Calculations on AcCl<sub>2</sub>F [P6<sub>3</sub>/mmc, No. 194] with r²SCAN, of the electrons alone, at long wavelengths yield a refractive index (RI) of 1.723 and a double refraction of 0.072.
With PBE+U, of the electrons alone, at long wavelengths, we obtain for KCoIO6 [P312] a refractive index (RI) of 2.142 and a double refraction of 0.782.
Calculations on reidite-type hafnium(IV) silicate with r²SCAN, of the electrons alone yield a refractive index (RI) of 2.005 and a double refraction of 0.013.
Calculations on potassium azide [C2/m, No. 12] with r²SCAN, of the electrons alone yield a refractive index (RI) of 1.557 and a double refraction of 0.391. Experiment gives KN3 (I4/mcm) a size of the birefringence of 0.14 (at 589 nm, approximate value).
Calculations on Cs<sub>3</sub>Au<sub>3</sub>As<sub>2</sub> [R-3m, No. 166] with r²SCAN, of the electrons alone, at long wavelengths yield a refractive index (RI) of 2.614 and a double refraction of 0.349.
Calculations on Li3BN2 [C2/m] with r²SCAN, of the electrons alone yield a refractive index (RI) of 1.904 and a double refraction of 0.302.
With r²SCAN, of the electrons alone, we obtain for strontium metatantalate [P4/mmm, No. 123] a refractive index (RI) of 2.171 and a double refraction of 0.011.
Calculations on BeCo<sub>2</sub>O<sub>4</sub> [Fd-3m, No. 227] with r²SCAN, of the electrons alone yield a refractive index (RI) of 2.542 and a double refraction of 0.000.
Calculations on Au<sub>4</sub>I<sub>3</sub>Cl [Cmm2, No. 35] with r²SCAN, of the electrons alone, at long wavelengths yield a refractive index (RI) of 2.490 and a double refraction of 0.251.
Calculations on kyawthuite (bismuth antimonate) [C2/c, No. 15] with r²SCAN, of the electrons alone, at long wavelengths yield a refractive index (RI) of 2.235 and a double refraction of 0.104.
Calculations on Lu3GaO6 [Cmc21] with LDA, of the electrons alone, at long wavelengths yield a refractive index (RI) of 2.083 and a double refraction of 0.046.
Calculations on Na<sub>3</sub>ZnO(PO<sub>4</sub>) [Pna2<sub>1</sub>, No. 33] with r²SCAN, of the electrons alone, at long wavelengths yield a refractive index (RI) of 1.581 and a double refraction of 0.027.
Calculations on LiGe2N3 [Cmc21] with r²SCAN, of the electrons alone yield a refractive index (RI) of 2.195 and a double refraction of 0.062.
Calculations on MoP3S2 [P-3m1] with r²SCAN, of the electrons alone, at long wavelengths yield a refractive index (RI) of 3.308 and a double refraction of 1.165.
With HSE06, of the electrons alone, at long wavelengths, we obtain for RbAcS<sub>2</sub> [P6<sub>3</sub>/mmc, No. 194] a refractive index (RI) of 1.987 and a double refraction of 0.172.
Calculations on Sc<sub>4</sub>N<sub>2</sub>S<sub>3</sub> [C2/m, No. 12] with r²SCAN, of the electrons alone, at long wavelengths yield a refractive index (RI) of 2.633 and a double refraction of 0.105.
Calculations on As<sub>8</sub>P<sub>8</sub>Te<sub>4</sub> [P-1, No. 2] with r²SCAN, of the electrons alone, at long wavelengths yield a refractive index (RI) of 2.846 and a double refraction of 0.440.
With r²SCAN, of the electrons alone, we obtain for Li<sub>2</sub>Cu(CN)<sub>3</sub> [P3m1, No. 156] a refractive index (RI) of 1.867 and a double refraction of 0.042.
With HSE06, of the electrons alone, at long wavelengths, we obtain for M-yttrium orthotantalate [C2/c, No. 15] a refractive index (RI) of 2.019 and a double refraction of 0.116.
Calculations on BiCdO<sub>2</sub>Cl [P2<sub>1</sub>/m, No. 11] with HSE06, of the electrons alone, at long wavelengths yield a refractive index (RI) of 2.010 and a double refraction of 0.121.
Calculations on Ca2BN2(N3) [R-3m] with r²SCAN, of the electrons alone yield a refractive index (RI) of 1.797 and a double refraction of 0.348.
Calculations on NiVCl6 [R3, No. 146] with PBE+U+D3, of the electrons alone, at long wavelengths yield a refractive index (RI) of 2.143 and a double refraction of 0.267.
With r²SCAN, of the electrons alone, we obtain for 1T'''-moly disulfide a refractive index (RI) of 4.278 and a double refraction of 2.114. As measured, MoS2 (layered, uniaxial, P63/mmc) has a size of the birefringence of 1.34 (at 1550 nm, optically negative, spectroscopic ellipsometry). As measured, MoS2 (molybdenite, P63/mmc) has a refractive index of 4.7 (at 589.3 nm).
Calculations on PbNb(BF4)F6 [P1] with r²SCAN, of the electrons alone, at long wavelengths yield a refractive index (RI) of 1.546 and a double refraction of 0.034.
With PBEsol, of the electrons alone, we obtain for TiF2 [Fm-3m] a refractive index (RI) of 2.027 and a double refraction of 0.000.
With r²SCAN, of the electrons alone, at long wavelengths, we obtain for Rb6AlSb3 [P21/m] a refractive index (RI) of 2.471 and a double refraction of 0.394.
With r²SCAN, of the electrons alone, at long wavelengths, we obtain for lead(II) carbonate [R3m, No. 160] a refractive index (RI) of 2.020 and a double refraction of 0.307. When PbCO3 (cerussite, Pnma) is measured, the refractive index is 2.08 (at 589 nm, single listed value) and the size of the birefringence is 0.274 (single crystal, natural gem mineral).
Calculations on RbCdCl3 [P4/mmm] with r²SCAN, of the electrons alone, at long wavelengths yield a refractive index (RI) of 1.764 and a double refraction of 0.051. As measured, RbCdCl3 (Pnma) has a refractive index of 1.696 (powder, at 589 nm, middle principal value, grain immersion in white light).
Calculations on As<sub>2</sub>TeSe<sub>2</sub> [Cmc2<sub>1</sub>, No. 36] with r²SCAN, of the electrons alone, at long wavelengths yield a refractive index (RI) of 3.254 and a double refraction of 0.374.
Calculations on LuSF [P4/nmm] with r²SCAN, of the electrons alone, at long wavelengths yield a refractive index (RI) of 2.337 and a double refraction of 0.300.
Calculations on Ca<sub>3</sub>O(CN<sub>2</sub>)<sub>2</sub> [P-3m1, No. 164] with r²SCAN, of the electrons alone yield a refractive index (RI) of 1.819 and a double refraction of 0.356.
With r²SCAN, of the electrons alone, we obtain for SrPb3S4 [Pm-3m] a refractive index (RI) of 3.382 and a double refraction of 0.000.